r²SCAN0 predicts that CsCl-type NaF has a net magnetic moment μ of 0.00 μB per atom.
r²SCAN+U gives Sr3TiTcO7 (strontium titanium technetium oxide) (space group I4mm) a mass per unit volume of 5.49 g cm⁻³ and an E_hull (compound itself excluded from the hull) of -2 meV atom⁻¹.
r²SCAN+rVV10 gives Ca2PbCl6 (calcium lead chloride) (space group R-3m) an E_f of -2.30 eV/atom.
r²SCAN+U gives MgCrO4 (magnesium chromium oxide) (space group I-4) a net magnetic moment μ of 0.00 μB per atom.
PBE predicts that TaV2B4 (tantalum vanadium boride) (space group Immm) has a mass per unit volume of 8.42 g cm⁻³, an E_hull (compound itself excluded from the hull) of 7 meV atom⁻¹, a cohesive energy (E_coh) of 7.07 eV/atom and a DOS(E_F) of 0.40 per eV per atom.
r²SCAN+rVV10 gives CaPdO2 (calcium palladium oxide) (space group C2/m) a net magnetic moment μ of 0.00 μB per atom.
HSE06 predicts that Cu2SiSe2S (space group Cc) has a volume per atom of 20.0 Å^3/atom.
PBE gives Ni4Ga3Ge (nickel gallium germanide) (space group R3) a net magnetic moment μ of 0.00 μB per atom.
r2SCAN predicts that Ba5SrO10C2 (space group P2/c) has a volume per atom of 15.4 Å^3/atom.
Experimentally, FeF2 (P42/mnm) has an ordered moment of 4 μB (for Fe, 23 K). Experimentally, FeF2 (amorphous) has a saturation moment per atom of 1.3 μB (film, approximate; saturated at high field, below 21 K, magnetization). r²SCAN+U predicts that FeF2 (iron fluoride) (space group C2/m) has a max. atomic moment of 3.44 Bohr magnetons, a spontaneous magnetization of 0.41 T and an energy gain of the FM state over the most stable alternative spin configuration of -13 meV per magnetic atom.
r2SCAN gives LiMnTe2 (lithium manganese telluride) (space group P3m1) an E_f of -0.57 eV/atom.
Measurements on Sr2MgB2O6 (C2/m) find an optical gap of 7.21 eV (single crystal, UV cut-off edge in transmission). HSE06 gives Sr2MgB2O6 (space group C2/m) a calculated E_gap of 6.59 eV.
r2SCAN gives Sr3TiIrO7 (strontium titanium iridium oxide) (space group I4mm) a volume per atom of 13.1 Å^3/atom.
RPBE against the same mixture gives Bi2Ge3Te6 (space group R-3m) (compare: mixture) a ΔE_RPBE vs. competing-phase mixture of 53 meV atom⁻¹.
r²SCAN+rVV10 predicts that Cs4CuCl5 (space group Amm2) has a calculated smallest valence-to-conduction band separation at the same k-point of 3.38 eV.
r²SCAN+rVV10 predicts that Tl2HgO2 (thallium mercury oxide) (space group P-3m1) has a mass per unit volume of 9.57 g cm⁻³, an E_hull (compound itself excluded from the hull) of 40 meV atom⁻¹ and a cohesive energy (E_coh) of 2.83 eV/atom.
r2SCAN predicts that intermetallic Zr2Cu (space group I4/mcm) has a mass per unit volume of 7.17 g cm⁻³, an E_hull (compound itself excluded from the hull) of 18 meV atom⁻¹, a cohesive energy (E_coh) of 5.20 eV/atom and a DOS(E_F) of 1.30 per eV per atom.
PBE gives La4IrSbSe2 (space group I4/mmm) a calculated E_gap of 0.00 eV.
In the lab, NbBr4 (C2/m) shows a volume of 28.93 Å³/atom (298 K, diffraction). HSE06+D3 gives NbBr4 (niobium bromide) (space group C2/m) a volume per atom of 27.6 Å^3/atom.
r²SCAN+U+rVV10 predicts that NaMnO2 (sodium manganese oxide) (space group P21/m) has an E_f of -1.99 eV/atom.
PBE predicts that Sc2BeB5 (space group R-3m) has an E_f of -0.63 eV/atom.
constrained RPA (on r²SCAN's bands without spin) predicts that TbCrO4 (terbium chromium oxide) (space group Cmc21) (bands: r2scan) has a cRPA Hubbard U for the frontier d bands of 2.8 eV, a Hund's exchange J_H of the frontier d bands from constrained RPA of 0.35 eV, a U_cRPA/W for the frontier d states of 1.84 and an energy needed to transfer an electron from one ion to another, normalized by its orbitals' broadening from hopping of 1.79.
r²SCAN+rVV10 with independent particles and HSE06's gap, at long wavelengths gives RbLa2CuS6 (space group C2/m) (gap: HSE06, wavelength: 589, thickness: 500) a static refractive index in the independent-particle approximation of 2.40 and a long-wavelength birefringence in the independent-particle approximation of 0.401.
HSE06 gives Li5O2F (space group P3m1) a calculated smallest valence-to-conduction band separation at the same k-point of 5.95 eV.